Task: estimate the DFT-LDA result for orthorhombic Bi2Ca (Cmcm, #63).
Answer: speed of sound for longitudinal waves 2.98 km/s, S-wave velocity VS 1.61 km/s and Debye temp. 173 K
Measurements on it find a Debye temperature of 157 K (orthorhombic ZrSi2 type, single crystal, calorimetric, low-temperature specific heat in 500 Oe).

Task: estimate the optB86b-vdW result for CuAs2O4 (P42/mbc).
Answer: mean atomic volume 15 Å3/atom
As measured, it has a volume of 14.65 Å³/atom (diffraction).

Task: estimate the r2SCAN+D3 result for sodium sulfate-V.
Answer: ε∞ 2.21

Task: estimate the revTPSS result for Ca3WO6 (P21/c).
Answer: mean atomic volume 13 Å3/atom
Experiment gives it a volume of 12.91 Å³/atom (diffraction).

Q: What does GGA-PBEsol give for palladosilicide (palladium silicide)?
A: The lattice constant a is 6.461 Å and the c lattice constant is 3.453 Å.
In the lab, it shows a = 6.48, c = 3.42 Å (C22).

Task: estimate the rVV10 result for tetragonal terbium phosphate (I41/amd, #141).
Answer: mean atomic volume 12 Å3/atom
As measured, it has a volume of 12.18 Å³/atom (diffraction).

Q: What does PBE+D3 give for c-boron nitride?
A: The E_f is -1.3 eV/atom.
When BN (F-43m) is measured, the formation enthalpy is -266.1 kJ/mol (cubic (c-BN), 298 K).

Q: What does revTPSS give for tetragonal Cs5P5Se12 (P-4, #81)?
A: The mean atomic volume is 35 Å3/atom.
In experiments on Cs5P5Se12 (P-4), the volume is 33.46 Å³/atom (292 K, diffraction).

Task: estimate the revTPSS result for NaNO2 (Imm2) (remark: without LO-TO splitting).
Answer: highest-frequency Γ mode without LO–TO splitting 1320 cm^-1
In the lab, it shows a highest zone-centre phonon of 1327 cm⁻¹ (powder, Raman).

Q: What does vdW-DF2 give for gadolinium aluminate perovskite (Pnma, #62)?
A: The Gd spin moment is 6.81 μB.
Measurements on it find an ordered moment of 6.1 μB (for Gd, below 0.83 of the Néel temperature, neutron diffraction).

Q: What does vdW-DF-cx give for monoclinic iodine monochloride (P21/c, #14)?
A: The lattice constant a is 11.862 Å, the lattice parameter b is 4.263 Å, the c lattice constant is 11.747 Å and the interaxial angle β is 116.26 deg.

Task: estimate the rev-vdW-DF2 result for CuAl2-type NiZr2.
Answer: net magnetic moment μ 0.0 μB per atom

Q: What does r²SCAN give for chalcopyrite AgFeSe2?
A: The E_f is -0.3 eV/atom.

Q: What does HSE give for cubic Cd6Yb (I23, #197)?
A: The lattice constant a is 15.797 Å.
Experiment gives it a = 15.638 Å (diffraction).

Q: What does r2SCAN0 give for K2EuSiSe5 (P21/c)?
A: The theoretical lowest direct bandgap is 3.32 eV.
When it is measured, the band gap is 2.0 eV (monoclinic).

Task: estimate the HSEsol result for chalcopyrite ZnGeAs2 (I-42d).
Answer: lattice constant a 5.641 Å and c lattice constant 11.104 Å
In the lab, it shows a = 5.67, c = 11.14 Å (chalcopyrite).

Task: estimate the RPBE result for eulytine (bismuth orthosilicate) (remark: of the electrons alone, at long wavelengths).
Answer: refractive index (RI) 2.01 and optical birefringence 0.000
In the lab, Bi4Si3O12 (I-43d) shows a refractive index of 2.05 (at 589 nm).

Task: estimate the r2SCAN+D4 result for orthorhombic Pd3Si (Pnma, #62).
Answer: lattice constant a 5.802 Å, lattice parameter b 7.531 Å and c lattice constant 5.261 Å
Experimentally, it has a = 5.735, b = 7.555, c = 5.26 Å (diffraction, on the paper's own axes).

Task: estimate the r2SCAN0 result for Cs2AgInCl6 double perovskite (Fm-3m).
Answer: E_f -1.7 eV/atom

Task: estimate the PBE+U result for lacunar spinel GaV4Se8 (F-43m).
Answer: V spin moment 1.89 μB

Task: estimate the GGA-PBEsol result for Th7Rh3 (P63mc).
Answer: mean atomic volume 26 Å3/atom
When Th7Rh3 (P63mc) is measured, the volume is 27.40 Å³/atom (diffraction).

Task: estimate the GGA-PBE result for trigonal EuP2Zn2 (P-3m1, #164).
Answer: net magnetic moment μ 1.4 μB per atom
Experiment gives it a saturation moment per atom of 1.4 μB (trigonal anti-La2O3 (CaAl2Si2) type, single crystal, in a saturating field, magnetisation versus field).

Q: What does B3LYP give for monoclinic molybdenum sesquisulfide (P21/m, #11)?
A: The Mo spin moment is 0.00 μB.

Q: What does RPA give for cubic Laves phase Ir2Lu (using the r²SCAN-relaxed structure)?
A: The cohesion energy is 6.93 eV/atom.